Calculated properties

Within r²SCAN, HfTi2N in Cmmm is found to have a ħω_p of 3.6 eV, a root mean square electron velocity on the Fermi surface of 0.44 ×10⁶ m/s, a ħω_ln of 26 meV, a λ-weighted rms phonon frequency √⟨ω²⟩ of 37 meV, an electron-phonon coupling constant λ times mean square phonon energy of 320 meV² and an energy below which phonons contribute 50% of the EPC constant λ of 28 meV. Ba3Nb2O2(PO4)4 in P-1 was studied in HSE, where its clamped-ion dielectric permittivity ε(∞) equals 2.87, its n equals 1.70, its birefringence δ equals 0.033, its sub-bandgap reflectance equals 0.067 and its electronic polarizability α<sub>e</sub> equals 37.7 Å³ per formula unit. tetragonal BaY<sub>2</sub>PdO<sub>5</sub> in P4/mbm was studied in r²SCAN, where its V/N equals 13.9 A^3/atom. Measurements on it find a volume of 13.78 Å³/atom (diffraction). Within r²SCAN, orthorhombic La<sub>3</sub>AlO<sub>6</sub> in Cmc2<sub>1</sub> (300 K) is found to have a κ<sub>L</sub> along a in a single 100 nm grain of 2.0 W m⁻¹ K⁻¹, a grain-interior phonon thermal conductivity parallel to b at 100 nm grain size of 1.7 W m⁻¹ K⁻¹ and a lattice thermal conductivity κ<sub>L</sub> of an individual 100 nm crystallite along the c axis of 2.8 W m⁻¹ K⁻¹. Within HSE06 with spin–orbit coupling, electron transport in monoclinic CuMo<sub>2</sub>SbO<sub>8</sub> in C2/c is found to have a largest ratio of power factor to scattering time at 300 K of 10 ×10¹⁰ W/(m K² s), a largest ratio of power factor to scattering time at 600 K of 19 ×10¹⁰ W/(m K² s) and a largest ratio of power factor to scattering time at 900 K of 22 ×10¹⁰ W/(m K² s). rhombohedral Sc<sub>2</sub>TiVO<sub>6</sub> in R3 was studied in r²SCAN+U, where its centroid of the Sc-projected phonon DOS equals 275 cm-1, its centroid of the Ti-projected phonon DOS equals 311 cm-1, its centroid of the V-projected phonon DOS equals 262 cm-1 and its centroid of the O-projected phonon DOS equals 432 cm-1. alpha-ThC2 in C2/c was studied in r²SCAN, where its V/N equals 15.7 A^3/atom. In the lab, ThC2 (C2/c) shows a volume of 14.69 Å³/atom (diffraction). cubic TiMnCoGe in F-43m was studied in r²SCAN, where its root-mean-square displacement of Ti along one axis at 0 K equals 0.038 Å, its root-mean-square displacement of Mn along one axis at 0 K equals 0.036 Å, its root-mean-square displacement of Co along one axis at 0 K equals 0.037 Å and its root-mean-square displacement of Ge along one axis at 0 K equals 0.035 Å.